Ba2SrIn2O6 in I4/mmm by HSE → high-frequency dielectric constant 3.88, refractive index n 1.97, optical anisotropy Δn 0.062, electronic zero-frequency reflectivity R(0) 0.107, electronic part of the polarisability (αel) 21.3 Å³ per formula unit
La2Zr2O5S2 in I4/mmm by HSE → high-frequency dielectric constant 4.70, refractive index n 2.17, optical anisotropy Δn 0.051, electronic zero-frequency reflectivity R(0) 0.136, electronic part of the polarisability (αel) 26.1 Å³ per formula unit
YCuS2 in P212121 by HSE → high-frequency dielectric constant 6.81, refractive index n 2.61, optical anisotropy Δn 0.146, electronic zero-frequency reflectivity R(0) 0.199, electronic part of the polarisability (αel) 12.6 Å³ per formula unit
Gd2W4O15 in P21/c by HSE → high-frequency dielectric constant 3.17, refractive index n 1.78, optical anisotropy Δn 0.049, electronic zero-frequency reflectivity R(0) 0.079, electronic part of the polarisability (αel) 34.4 Å³ per formula unit
TlMnAs3S6 in P31c by r2SCAN and PBEsol+U → high-frequency dielectric constant 7.17, ionic dielectric constant ε_ion 7.23, refractive index n 2.68, optical anisotropy Δn 0.497, electronic zero-frequency reflectivity R(0) 0.208, electronic part of the polarisability (αel) 43.6 Å³ per formula unit
magnesium tantalate in P321 by r²SCAN → high-frequency dielectric constant 4.79, ionic dielectric constant ε_ion 29.3, refractive index n 2.19, optical anisotropy Δn 0.125, electronic zero-frequency reflectivity R(0) 0.139, electronic part of the polarisability (αel) 13.2 Å³ per formula unit; vs observed: MgTa2O6 (P42/mnm): refractive index 2.07 (in the basal plane, direct focusing in a polarizing microscope)
Ba2LaAlS5 in Cmc21 by r2SCAN and r2SCAN+rVV10 → high-frequency dielectric constant 4.88, ionic dielectric constant ε_ion 6.72, refractive index n 2.21, optical anisotropy Δn 0.089, electronic zero-frequency reflectivity R(0) 0.142, electronic part of the polarisability (αel) 33.0 Å³ per formula unit
barium trisulfide in P-421m by HSE → high-frequency dielectric constant 5.30, refractive index n 2.30, optical anisotropy Δn 0.145, electronic zero-frequency reflectivity R(0) 0.156, electronic part of the polarisability (αel) 13.8 Å³ per formula unit
calcium hexafluorophosphate in P-4m2 by HSE → high-frequency dielectric constant 1.83, refractive index n 1.35, optical anisotropy Δn 0.003, electronic zero-frequency reflectivity R(0) 0.022, electronic part of the polarisability (αel) 9.85 Å³ per formula unit
Mg3(BO3)(OH)3 in P63/m by r²SCAN → high-frequency dielectric constant 2.62, ionic dielectric constant ε_ion 5.39, refractive index n 1.62, optical anisotropy Δn 0.029, electronic zero-frequency reflectivity R(0) 0.056, electronic part of the polarisability (αel) 9.26 Å³ per formula unit
Rb6Si2O7 in P21/c by r²SCAN → high-frequency dielectric constant 2.58, ionic dielectric constant ε_ion 5.17, refractive index n 1.61, optical anisotropy Δn 0.006, electronic zero-frequency reflectivity R(0) 0.054, electronic part of the polarisability (αel) 23.6 Å³ per formula unit
Ag(C4H4N2)(NO2) in C2/c by HSE → high-frequency dielectric constant 3.07, refractive index n 1.75, optical anisotropy Δn 0.306, electronic zero-frequency reflectivity R(0) 0.075, electronic part of the polarisability (αel) 13.9 Å³ per formula unit